DFT results

NiPd₃Se₈ (C2/m, no. 12) by r²SCAN+rVV10 -> volume 19.4 Å³/atom
PuC₁₀O₂N₂H₁₀Cl₄ (P1̄, no. 2) by r²SCAN+rVV10 -> volume 12.5 Å³/atom; vs measured: volume = 12.79 Å³/atom (100 K, diffraction)
Mg17GaAl11 (Cm) by r2SCAN meta-GGA -> volume 19.7 Å³/atom
PtCu7 (Fm-3m) by r2SCAN meta-GGA -> volume 12.0 Å³/atom
Rb2LaUSe4 (P2/m) by r²SCAN+rVV10 -> volume 32.9 Å³/atom
NiZnAs (F4̄3m, no. 216) by r2SCAN meta-GGA -> volume 14.8 Å³/atom
RaSi(PO₄)₂ (C2/m, no. 12) by r2SCAN meta-GGA -> volume 12.9 Å³/atom
TaMo4S10 (P1) by r²SCAN+rVV10 -> volume 18.1 Å³/atom
Hf₂Rh₃In (P4/mmm, no. 123) by r2SCAN meta-GGA -> volume 17.1 Å³/atom
La₂Ni₃ZnGe₄ (P4̄m2, no. 115) by r2SCAN meta-GGA -> volume 17.6 Å³/atom
Ti₃Ta₃N (Fd3̄m, no. 227) by r2SCAN meta-GGA -> volume 15.7 Å³/atom
Os₂OBr₈ (C2/m, no. 12) by r²SCAN+rVV10 -> volume 28.4 Å³/atom